First-principles data

r²SCAN predicts that fcc aluminium has an electronic density of states near the Fermi level (within about 0.2 eV) of 0.356 states/eV per atom, a Fermi velocity averaged over the Fermi surface of 15.29 10⁵ m/s, a free-carrier plasma energy averaged over all directions of 12.34 eV and a ρ$_{0λ}$ averaged over transport directions of 5.377 10⁻¹⁶ Ω m². Experiment gives Al (Fm-3m) a plasma energy of 14.8 eV and a product of resistivity and mean free path of 7.6 10⁻¹⁶ Ω m² (single crystal, by Fuchs' model, residual resistivity against thickness).